{"formula": "Br₃ClH₃I₂Li₃", "sg": "#8", "xc": "PBEsol", "ε_s": 6.2}
{"formula": "CaH₂Pd", "sg": "#166", "xc": "BEEF-vdW", "formation energy per atom [eV/atom]": -0.47}
{"formula": "RaTe₃", "sg": "#113", "xc": "PBEsol", "calculated band gap [eV]": 0.80}
{"formula": "IrNbNiPt", "sg": "#47", "xc": "PBEsol", "DOS within ~0.2 eV of E_F [states/eV per atom]": 0.393, "average v_F [10⁵ m/s]": 3.451, "arithmetic mean of the Voigt and Reuss shear moduli [GPa]": 138.6, "E_VRH [GPa]": 357.7, "Voigt-Reuss-Hill Poisson ratio ν_VRH": 0.290, "longitudinal sound speed in the polycrystalline material [km s⁻¹]": 5.432}
{"formula": "V2PdN", "sg": "R3m", "xc": "r2SCAN", "electron-phonon resistivity at 300 K [μΩ cm]": 27.9}
{"formula": "Ga₂O₇Si₂", "sg": "#12", "xc": "TASK", "electron band mass [m0]": 0.45}
{"formula": "Au₂GaY₃", "sg": "#123", "xc": "PBEsol", "K_0 [GPa]": 87}
{"formula": "chalcopyrite AlCuS₂", "case": "under uniaxial strain of +2% in the [001] direction", "xc": "mBEEF", "volume [Å3/atom]": 18.6, "measured": "unstrained AlCuS2 (I-42d): volume = 18.57 Å³/atom (diffraction)"}
{"formula": "CHf₄N₂", "sg": "#139", "xc": "PET-OMat-S (machine-learned potential)", "formation energy per atom [eV/atom]": -1.37}
{"formula": "MgNb₂Ni₃", "sg": "#123", "case": "+1.6% biaxial strain parallel to (001), zero out-of-plane strain", "xc": "HSEsol", "DOS within ~0.2 eV of E_F [states/eV per atom]": 0.498, "strain-induced change in total energy [meV/atom]": 8.132, "average in-plane stress (tensile positive) [GPa]": 5.789}
{"formula": "Ag₂Cs₂Se₄Ti", "sg": "#21", "xc": "PBEsol", "calculated band gap [eV]": 1.31}
{"formula": "Hf₃PtSe₈", "sg": "#164", "case": "+1.6% biaxial strain parallel to (0001), zero out-of-plane strain", "xc": "rVV10", "strain-induced change in total energy [meV/atom]": 5.633, "average in-plane stress (tensile positive) [GPa]": 2.198}